HLE16 gives In3Al4P6As (R3m) a directionally averaged hole effective mass (harmonic mean) of 0.411 mₑ.
TASK predicts that ZnAg2GeSe3S (#8) has an effective mass of electrons of 0.16 mₑ.
optB88-vdW predicts that ZnSbP (#156) (fixed HgSbP cell) has a density of states within about 0.2 eV of the Fermi energy of 0.093 states/eV per atom.
PBEsol gives Ge3PO4F3 (P1) (remark: doubtful) an a-axis length of 4.565 Å, a cell length b of 6.873 Å and a unit cell dimension c of 6.952 Å.
HSE06 predicts that RuV3 (#71) has a density of states within about 0.2 eV of the Fermi energy of 0.470 states/eV per atom and an average band velocity magnitude at E_F of 5.357 10⁵ m/s.
LDA gives NiAs-type NbS (P63/mmc) (-1% uniaxial strain along [1-100]) a density of states within about 0.2 eV of the Fermi energy of 0.627 states/eV per atom, an average band velocity magnitude at E_F of 5.325 10⁵ m/s, a strain-induced change in total energy of 0.866 meV atom⁻¹ and a uniaxial stress (tension positive) of -1.997 GPa.
PBEsol predicts that Ge3Si2C (I-4m2) has a lowest optical phonon frequency at Γ (imaginary shown as negative) of 86.19 cm-1.
r²SCAN+rVV10 predicts that Pt2Mo-type Ni2V (#71) has a cell volume per atom of 11 A^3/atom. Measurements on it find a volume of 11.57 Å³/atom (diffraction).
LDA gives Sn2TeSe6 (P-31m) a cell volume per atom of 25 A^3/atom.
HSE06+D3(BJ) gives AcMgGeBr (#166) (under an applied pressure of 0.5 GPa) a lowest optical phonon frequency at Γ (imaginary shown as negative) of 39.09 cm-1.
LDA predicts that Sc4HgAs4Se (#160) has a theoretical band-gap energy of 1.3 eV.
Stillinger-Weber (force field) gives Hg3Cd3Se2Te4 (#8) (+2.4% [010] uniaxial strain) a lowest optical phonon frequency at Γ (imaginary shown as negative) of 40.95 cm-1.
LDA predicts that ZrCs2Br5I (#107) has a theoretical E_g^dir of 2.214 eV.
MACE-MPA-0 (machine-learned potential) gives Cu2Mg2Sr (#139) a formation enthalpy of -0.1 eV/atom.
WC gives In5LiCa (#123) a density of states within about 0.2 eV of the Fermi energy of 0.488 states/eV per atom.
optB88-vdW gives NiRh3Mg4 (#166) a density of states within about 0.2 eV of the Fermi energy of 0.501 states/eV per atom.
PBEsol gives Al3InN2P2 (#8) (fixed InAl3N2As2 cell) a density of states within about 0.2 eV of the Fermi energy of 0.090 states/eV per atom.
PBEsol gives Ga3AuCa2 (#8) a density of states within about 0.2 eV of the Fermi energy of 0.423 states/eV per atom, a VRH shear modulus G of 36.95 GPa, a polycrystalline Young's modulus (Hill) of 92.89 GPa, a polarization-averaged intraband plasma energy of 3.926 eV, a ⟨ρλ⟩ (orientational average) of 19.11 10⁻¹⁶ Ω m² and a Voigt-Reuss-Hill Poisson ratio ν_VRH of 0.257.
vdW-DF gives Nb2CaO6 (#12) (biaxial ε_∥ = +0.5%, (001) plane) a theoretical band-gap energy of 3.5 eV.
LDA predicts that GaRe (#198) has a density of states within about 0.2 eV of the Fermi energy of 0.809 states/eV per atom.
LDA predicts that AgCo2Ti3 (#123) has a net spin moment of 0.0 Bohr magnetons per atom.
PBEsol predicts that Mn2GeS4 (I-42m) has an effective mass of electrons of 1.04 mₑ.
HSE03 predicts that ordered W0.25Mo0.75 (#12) has a cell volume per atom of 16 A^3/atom.
r2SCAN gives Au5Cr (#12) (remark: not the ground state) a cell volume per atom of 17 A^3/atom.